## GaN, (0001) in-plane biaxial strain of +2%
GGA-PBEsol results
length of lattice vector a: 3.245 Å
c lattice constant: 5.135 Å
mass density: 5.938 g/cm^3
⟨d_NN⟩: 1.958 Å
shortest Ga nearest-neighbour distance: 1.958 Å
distance from Ga to its farthest first-shell neighbor: 1.970 Å
experiment: unstrained GaN (hexagonal, P63mc): a = 3.189, c = 5.182 Å (300 K); unstrained GaN (wurtzite, P63mc): density = 6.095 g/cm³ (300 K)

## Ge3Si [P-3m1]
GFN1-xTB (tight binding) results
average volume per atom: 23.7 A^3/atom

## fluorite-type PtAl2
r²SCAN results
average volume per atom: 17.1 A^3/atom
experiment: volume = 17.20 Å³/atom (diffraction)

## MgZn3O4 [P3m1]
GGA-PBE results
mass density: 4.802 g/cm^3
⟨d_NN⟩: 1.997 Å
length of lattice vector a: 3.288 Å
c lattice constant: 10.50 Å
average nearest-neighbor distance at the 4-coordinate Zn site: 2.003 Å

## Zn2Ge [Fm-3m]
revTPSS results
average volume per atom: 16.6 A^3/atom

## AlScO3 [C2/m]
r²SCAN results
remark: doubtful: it includes the strain energy of another functional's geometry
ΔH_f: -3.60 eV per atom

## WCu [P4/mmm]
PET-OMAD-S (machine-learned potential) results
remark: without LO-TO splitting
top zone-centre optical mode: 233 cm⁻¹

## HfTiSn2O8 [P3m1], uniaxial [0001] strain of +1%
GGA-PBE results
strain energy per atom: 0.442 meV per atom
tension-positive uniaxial stress: 0.552 GPa

## MgZn7O8 [Pm], uniaxial [010] strain of -0.8%
PET-OMat-S (machine-learned potential) results
strain energy per atom: 0.281 meV per atom
tension-positive uniaxial stress: -0.950 GPa

## w-BN, uniaxial [11-20] strain of +2%
GGA-PBE results
mean clamped-ion dielectric constant: 4.615
experiment: unstrained BN (cubic): electronic permittivity = 4.5 (polycrystal, 298 K, hot-pressed compact of crystallites, infrared reflectivity oscillator analysis)

## C40 CrSi2, (0001) in-plane biaxial strain of -1.5%
GGA-PBE results
length of lattice vector a: 4.347 Å
c lattice constant: 6.423 Å
mass density: 5.126 g/cm^3
⟨d_NN⟩: 2.481 Å
shortest Cr nearest-neighbour distance: 2.483 Å
distance from Cr to its farthest first-shell neighbor: 2.514 Å
experiment: unstrained CrSi2 (P6222): a = 4.431, c = 6.364 Å (single crystal, XRD), density = 4.94 g/cm³

## FeCoAgPb [F-43m]
EAM (force field) results
average volume per atom: 17.1 A^3/atom

## PbSiP2 [R3m]
PET-MAD-S 1.6+D3(BJ) (machine-learned potential) results
ΔH_f: 0.01 eV per atom

## InGaZnO4 [R3m], +3% uniaxial strain along [0001], other dimensions held
CHGNet 0.3.0 (machine-learned potential) results
strain energy per atom: 6.746 meV per atom
tension-positive uniaxial stress: 5.899 GPa

## CdZn4S5 [P3m1], (0001) in-plane biaxial strain of +2%
HSE06@PBE results
calculated E_g: 2.54 eV
experiment: CdZn4S5 (alloy, F-43m): band gap = 3.25 eV (film, 190 nm, optical absorption)

## Na3Mg3FeGe4 [P63mc]
GGA-PBE results
average volume per atom: 21.9 A^3/atom

## HfWN2 [P-6m2], (10-10) in-plane biaxial strain of +1%
DFT-LDA results
average volume per atom: 10.7 A^3/atom

## In2ScAlO6 [P4/mmm], on the lattice of La2ScAlO6
PW91 results
density of states N(E) averaged over approximately E_F ± 0.2 eV: 0.399 states/eV per atom

## BiSc2AlO6 [R3], lattice parameters set to BiFe2AlO6 values
revTPSS results
orientationally averaged effective hole mass (harmonic average): 3.334 m_e

## Ti2NbGe6 [C222]
r²SCAN results
average volume per atom: 15.9 A^3/atom

## matlockite-type BaFI [P4/nmm]
GGA-PBEsol results
mass density: 5.652 g/cm^3
⟨d_NN⟩: 2.957 Å
length of lattice vector a: 4.596 Å
c lattice constant: 7.880 Å
average nearest-neighbor distance at the 9-coordinate I site: 3.593 Å
experiment: a = 4.654, c = 7.962 Å (PbFCl type, single crystal, X-ray diffraction); BaFI (P4/nmm): density = 5.45 g/cm³ (Eu-doped)

## Mg2Sn2S3Se [Pm]
MACE-MPA-0 (machine-learned potential) results
remark: without LO-TO splitting
top zone-centre optical mode: 240 cm⁻¹

## Fe2Co2PtNi3 [Pmm2]
EAM (force field) results
bulk modulus B: 174 GPa

## Ba2SnTiO6 [Fm-3m]
GGA-PBE results
mass density: 6.490 g/cm^3
⟨d_NN⟩: 2.186 Å
length of lattice vector a: 8.192 Å
shortest Sn–X distance (X any atom): 2.101 Å

## rocksalt LaSb
AM05 results
density of states N(E) averaged over approximately E_F ± 0.2 eV: 0.157 states/eV per atom
avg. Fermi velocity v_F: 5.114 10⁵ m/s

## InGaAlSb3 [P3m1], uniaxial [1-100] strain of +2.25%
PET-OMat-S (machine-learned potential) results
average volume per atom: 32.6 A^3/atom

## Ca6PAs3 [R-3m]
GGA-PBEsol results
bulk modulus B: 40 GPa

## NaSbO3 [Pm-3m]
MACE-MPA-0 (machine-learned potential) results
v_L (polycrystal): 7.405 km/s
isotropic aggregate V_S: 4.405 km/s
Debye temperature Θ_D from the average sound velocity: 626.2 K

## TaSi2C3 [P3m1]
vdW-DF2 results
remark: doubtful: it includes the strain energy of another functional's geometry
ΔH_f: 0.50 eV per atom

## Nb4Cr4CN3 [Amm2], sheared by +6.75% between the [100] and [010] axes
rSCAN results
density of states N(E) averaged over approximately E_F ± 0.4 eV: 0.401 states/eV per atom
strain energy per atom: 44.80 meV per atom
tangential stress: 18.58 GPa

## RbNiFeAs2 [I-4m2]
GGA-PBE results
density of states N(E) averaged over approximately E_F ± 0.2 eV: 0.520 states/eV per atom

## Sr3BAsO3 [P63/mmc]
MACE-MPA-0 (machine-learned potential) results
elastic stiffness c44: 32.71 GPa